First-principles data

## ordered Ga0.75Al0.25As0.25P0.5Sb0.25 [No. 8]
DFT-PBE results
volume: 23.7 A^3/atom

## scandium monogermanide (ScGe) [No. 63]
DFT-PBE results
volume: 19.3 A^3/atom

## C40 chromium disilicide
DFT-PBE results
volume: 11.9 A^3/atom
experiment: volume = 12.02 Å³/atom (diffraction)

## SnSi3O8 [C2]
rigid-ion Morse (force field) results
volume: 14.8 A^3/atom